DFT results

Formula  Space group  Case  measured  Method  Calculated smallest direct gap [eV]
ordered Cd₀.₅Hg₀.₅S  R3m, no. 160  on the lattice of MgHgS2  -  DFT (PBE)  0.229
ordered Ga₀.₅Al₁.₅O₃  R3, no. 146  -2% uniaxial strain along [0001]  Ga0.5Al1.5O3 (alloy, R-3c): band gap = 7.88 eV (film, XPS energy-loss onset)  PBE0@PBE  7.039
Al4P3Sb  Amm2  -  -  B3LYP  1.858
In4GaAlN6  Cm  -3.6% uniaxial strain along [100]  -  r2SCAN meta-GGA  0.904